Q: What does HSEsol give for SmBi₂O₄Br in P4/mmm (remark: 4f levels left out)?
A: The calculated direct band gap is 2.76 eV and the calculated band gap with SOC is 1.87 eV.

Task: estimate the HSE06 result for langasite-type Ba₃Fe₃SbSi₂O₁₄.
Answer: calculated direct band gap 4.34 eV, ρ 4.89 g/cc and formation energy with respect to competing phases -17 meV/atom

Task: estimate the HSE06 result for Li₂MoBr₆ in R3̄.
Answer: calculated direct band gap 1.25 eV

Q: What does HSE06 give for SrMn₄O₈ in C2/m?
A: The calculated direct band gap is 2.87 eV.

Experimentally, CuAlCl4 (P-42c) has an optical gap of 4.39 eV (powder, diffuse reflectance).
Task: estimate the r2SCAN result for α-CuAlCl₄.
Answer: calculated direct band gap 3.21 eV

Q: What does HSE06 give for CaCd₃Se₄ in P4̄3m?
A: The calculated direct band gap is 2.13 eV and the calculated band gap with SOC is 2.00 eV.

Q: What does B3LYP give for Sr₂Ge in Fm3̄m (no spin)?
A: The calculated direct band gap is 1.35 eV and the ρ is 3.58 g/cc.

Task: estimate the HSE06 result for zircon (ZrSiO₄).
Answer: calculated direct band gap 6.79 eV

Task: estimate the HSE06 result for Ag₂SnTeS₂ in Imm2.
Answer: calculated direct band gap 0.94 eV

Task: estimate the HSE06 result for Cu₂SnSeS₂ in Cmc2₁.
Answer: calculated direct band gap 0.60 eV and calculated band gap with SOC 0.60 eV

Task: estimate the HSE06 result for LiSrBS₃ in Pnma.
Answer: calculated direct band gap 3.44 eV

Task: estimate the HSE06 result for Sr₂BiV₃O₁₁ in P1̄.
Answer: calculated direct band gap 4.08 eV and calculated band gap with SOC 3.91 eV

Q: What does HSE06 give for SnSbSe₂Cl in Pnma?
A: The calculated direct band gap is 1.56 eV and the calculated band gap with SOC is 1.46 eV.

When TaSbO4 (phase not stated) is measured, the band gap is 3.7 eV (powder). When TaSbO4 (Pna21) is measured, the band gap is 3.7 eV (powder, diffuse reflectance).
Q: What does HSE06 give for TaSbO₄ in Pnna?
A: The calculated direct band gap is 4.19 eV and the calculated band gap with SOC is 4.13 eV.

Q: What does HSE06 give for skutterudite Ge₃Ir₂S₃?
A: The calculated direct band gap is 1.87 eV.

Task: estimate the HSE06 result for In₂TiO₅ in Pnma.
Answer: calculated direct band gap 3.77 eV and calculated band gap with SOC 3.74 eV

Q: What does HSE06 give for Ba₃Pt₂O₇ in Cc?
A: The calculated direct band gap is 0.58 eV.

Task: estimate the HSE06 result for Ra₂AuScO₄ in P4/mmm.
Answer: calculated direct band gap 3.28 eV and calculated band gap with SOC 3.01 eV

Q: What does HSE06 give for HfGe₂O₆ in P4₂/mnm?
A: The calculated direct band gap is 4.46 eV, the calculated band gap with SOC is 4.46 eV, the ρ is 7.47 g/cc and the formation energy with respect to competing phases is 102 meV/atom.

In the lab, AgIn5Te8 (alloy, I-42m) shows a band gap of 0.99 eV (UV-vis absorption).
Task: estimate the r2SCAN+rVV10 result for AgIn₅Te₈ in P4̄2m.
Answer: calculated direct band gap 0.70 eV

Task: estimate the HSE06 result for Rb₂TiTeO₆ in Fm3̄m.
Answer: calculated direct band gap 2.72 eV

Task: estimate the HSE06 result for MgZrO3 in R-3.
Answer: calculated direct band gap 6.25 eV and calculated band gap with SOC 6.23 eV

Task: estimate the HSE06 result for Na₈TbPaMo₈O₃₂ in I4̄ (remark: 4f levels left out).
Answer: calculated direct band gap 4.69 eV

Task: estimate the HSE06 result for VSe2I2 in C2/m.
Answer: calculated direct band gap 1.87 eV